With r2SCAN, we obtain for Mo₃S₄ (R3̄) a lattice constant a of 9.242 Å, a lattice constant c of 10.96 Å, a density of 5.115 g/cm³, a mean distance to the nearest neighbour of 2.421 Å, a shortest distance from S to its first shell of neighbours of 2.416 Å and a longest distance from S to its first shell of neighbours of 2.451 Å. In experiments on it, a = 9.2, c = 10.88 Å (α) and the density is 5.2 g/cm³ (X-ray density from lattice parameters).
Calculations on InGaB2As4 (P1) (+1.5% biaxial strain in the (001) plane) with r2SCAN yield a lattice constant a of 7.769 Å, a lattice constant b of 7.769 Å, a lattice constant c of 8.208 Å, a density of 5.388 g/cm³, a mean distance to the nearest neighbour of 2.256 Å and a shortest distance from In to its first shell of neighbours of 2.542 Å.
Calculations on Nb₃Mo₂Ru (Cmmm) (+0.75% biaxial strain in the (001) plane) with r2SCAN yield a lattice constant a of 4.553 Å, a lattice constant b of 13.69 Å, a lattice constant c of 6.370 Å, a density of 9.563 g/cm³, a mean distance to the nearest neighbour of 2.771 Å and a shortest distance from Ru to its first shell of neighbours of 2.773 Å.
With r²SCAN+D3(BJ), we obtain for Hf3PtS4Te4 (P2/m) (+3% biaxial strain in the (100) plane) a lattice constant a of 6.473 Å, a lattice constant b of 3.860 Å, a lattice constant c of 13.15 Å, a density of 6.926 g/cm³, a mean distance to the nearest neighbour of 2.635 Å and a shortest distance from Te to its first shell of neighbours of 2.862 Å.
Calculations on InS (P6₃/mmc) (at 8 GPa) with HSE06+D3 yield a lattice constant a of 3.709 Å, a lattice constant c of 15.22 Å, a density of 5.382 g/cm³, a mean distance to the nearest neighbour of 2.454 Å, a shortest distance from S to its first shell of neighbours of 2.454 Å and a longest distance from S to its first shell of neighbours of 2.454 Å. Measurements on InS (Pnnm) at ambient pressure find a density of 5.18 g/cm³.
With PBEsol, we obtain for V₃Rh₃Co₂ (Immm) (at 12 GPa) a lattice constant a of 3.521 Å, a lattice constant b of 3.643 Å, a lattice constant c of 14.78 Å, a density of 10.15 g/cm³, a mean distance to the nearest neighbour of 2.464 Å and a shortest distance from Co to its first shell of neighbours of 2.405 Å.
Calculations on PtAg3Cu4 (Pmm2) (+1.5% biaxial strain in the (100) plane) with r2SCAN yield a lattice constant a of 3.768 Å, a lattice constant b of 4.032 Å, a lattice constant c of 7.535 Å, a density of 11.21 g/cm³, a mean distance to the nearest neighbour of 2.617 Å and a shortest distance from Pt to its first shell of neighbours of 2.601 Å.
With PBEsol, we obtain for SmAg₂Ge₂ (I4/mmm) (+2% biaxial strain in the (001) plane) a lattice constant a of 4.369 Å, a lattice constant c of 10.61 Å, a density of 8.383 g/cm³, a mean distance to the nearest neighbour of 2.678 Å, a shortest distance from Ag to its first shell of neighbours of 2.619 Å and a longest distance from Ag to its first shell of neighbours of 2.619 Å. Experiment gives unstrained SmAg2Ge2 (I4/mmm) a = 4.226, c = 11.045 Å (powder X-ray diffraction of crushed crystals).
Calculations on C₂H₇N₃O₂ (P1̄) with r²SCAN+D3(BJ) yield a lattice constant a of 4.256 Å, a lattice constant b of 6.265 Å, a lattice constant c of 8.424 Å, a density of 1.630 g/cm³ and a mean distance to the nearest neighbour of 1.126 Å. When C2H7N3O2 (P-1) is measured, a = 4.345, b = 6.295, c = 8.543 Å (single crystal, 293 K, single-crystal X-ray diffraction, on the paper's own axes).
Calculations on ordered Ta₁.₅Nb₁.₅W₂Mo₂ (Cmmm) with r2SCAN yield a lattice constant a of 4.589 Å, a lattice constant b of 31.64 Å, a lattice constant c of 3.202 Å, a density of 13.86 g/cm³ and a mean distance to the nearest neighbour of 2.727 Å.
Calculations on Ca₄RhGa₃ (Pmm2) with r2SCAN yield a lattice constant a of 4.274 Å, a lattice constant b of 4.287 Å, a lattice constant c of 11.04 Å, a density of 3.880 g/cm³ and a mean distance to the nearest neighbour of 2.810 Å.
Calculations on Cr3Si-type Nb₃Si (+2.4% biaxial strain in the (111) plane) with r2SCAN yield a lattice constant a of 5.138 Å, a density of 7.525 g/cm³, a mean distance to the nearest neighbour of 2.641 Å, a shortest distance from Nb to its first shell of neighbours of 2.569 Å, a longest distance from Nb to its first shell of neighbours of 3.243 Å and a strain normal to the (111) plane of -2.367 %. Experimentally, unstrained Nb3Si (Ni3P type) has a density of 7.3 g/cm³. Experimentally, unstrained Nb3Si (Pm-3n) has a = 5.091 Å (X-ray diffraction).
With PBEsol, we obtain for B2 TiRu (Pm3̄m) a lattice constant a of 3.046 Å, a density of 8.755 g/cm³ and a mean distance to the nearest neighbour of 2.638 Å. As measured, it has a = 3.07 Å (B2).
Calculations on SrAuO2 (C2/m) with HSE06 yield a lattice constant a of 7.086 Å, a lattice constant b of 9.872 Å, a lattice constant c of 3.639 Å, a density of 8.262 g/cm³, a mean distance to the nearest neighbour of 2.157 Å and a β of the conventional cell of 90.06 °.
With r2SCAN, we obtain for LaLuCu2O5 (Cm) a lattice constant a of 12.70 Å, a lattice constant b of 3.950 Å, a lattice constant c of 4.992 Å, a density of 7.457 g/cm³, a mean distance to the nearest neighbour of 1.995 Å and a β of the conventional cell of 112.1 °.
Calculations on ZnTiN₂ (P3m1) with r2SCAN yield a lattice constant a of 3.065 Å, a lattice constant c of 5.201 Å, a density of 5.543 g/cm³ and a mean distance to the nearest neighbour of 1.981 Å.
Calculations on BaAl₂HfO₆ (P4/mmm) with r2SCAN yield a lattice constant a of 3.735 Å, a lattice constant c of 7.439 Å, a density of 7.454 g/cm³ and a mean distance to the nearest neighbour of 1.990 Å.
With PBEsol, we obtain for Ba2SnGeO6 (P4/mmm) (+2.4% biaxial strain in the (001) plane) a lattice constant a of 4.135 Å, a lattice constant c of 7.894 Å, a density of 6.916 g/cm³, a mean distance to the nearest neighbour of 2.152 Å, a shortest distance from Ba to its first shell of neighbours of 2.798 Å and a longest distance from Ba to its first shell of neighbours of 2.924 Å.
Calculations on ordered Zn₀.₇₅Hg₀.₂₅Se (Cm) with HSE06 yield a lattice constant a of 15.25 Å, a lattice constant b of 4.102 Å, a lattice constant c of 7.122 Å, a density of 5.998 g/cm³, a mean distance to the nearest neighbour of 2.494 Å and a β of the conventional cell of 117.6 °.
Calculations on Pb₅ZnSe₆ (C2/m) (+3% uniaxial strain along [001]) with r2SCAN yield a lattice constant a of 18.75 Å, a lattice constant b of 4.285 Å, a lattice constant c of 8.901 Å, a density of 7.629 g/cm³, a mean distance to the nearest neighbour of 2.804 Å and a shortest distance from Zn to its first shell of neighbours of 2.433 Å.
Calculations on AgInSe₂ (R3̄m) (+1% uniaxial strain along [11-20]) with r2SCAN yield a lattice constant a of 3.966 Å, a lattice constant c of 19.82 Å, a density of 6.977 g/cm³ and a mean transverse strain of -0.317 %. In experiments on AgInSe2 (α-NaFeO2 type, R-3m), a = 3.947, c = 19.884 Å (300 K, high-pressure phase, metastable at 1 bar). In experiments on unstrained AgInSe2 (chalcopyrite, I-42d), the density is 5.81 g/cm³ (X-ray).
With r2SCAN, we obtain for ZrIrCuAl (F4̄3m) a lattice constant a of 6.287 Å, a density of 9.994 g/cm³ and a mean distance to the nearest neighbour of 2.723 Å.
Calculations on Ca2ScMoO6 (C2/m) with PBEsol yield a lattice constant a of 9.494 Å, a lattice constant b of 5.563 Å, a lattice constant c of 5.543 Å, a density of 4.397 g/cm³, a mean distance to the nearest neighbour of 2.039 Å and a β of the conventional cell of 125.1 °.
Calculations on C₃H₆CrN₂O₆ (P2₁/m) (-1.5% biaxial strain in the (001) plane) with r²SCAN+rVV10 yield a lattice constant a of 7.372 Å, a lattice constant b of 6.254 Å, a lattice constant c of 8.143 Å, a density of 2.069 g/cm³, a mean distance to the nearest neighbour of 1.194 Å and a shortest distance from Cr to its first shell of neighbours of 1.561 Å.